DFT results

compound  space group  case  observed  method  volume [Å³/atom]
Tl2ZrCl4IBr  Cm  ε_biax = +4.5% in the (001) plane  -  vdW-DF3-opt1  31.2
Au6AgPd  Cmmm  -  -  HSE12  17.2
Hf2SiGeO8  C222  -  -  SCAN+rVV10  11.5
Ti6Al3C2N  Cm  ε_biax = +1.2% in the (010) plane  -  DFT-r2SCAN  13.8
LuIr  P6_3/mmc  +2.4% [0001] uniaxial strain  unstrained LuIr (Pm-3m): volume 18.50 Å³/atom (diffraction)  HSE12s  21.5
B8 BaO  -  -  -  rigid-ion Morse (force field)  20.9
Rb2Na2MgZn3As4  Fmm2  pressurized to 1.5 GPa  -  PET-OMat-S+D3(BJ) (machine-learned potential)  23.0
HgZn3S3Te  R3m  -1.6% [1-100] uniaxial strain  -  DFT-r2SCAN  22.9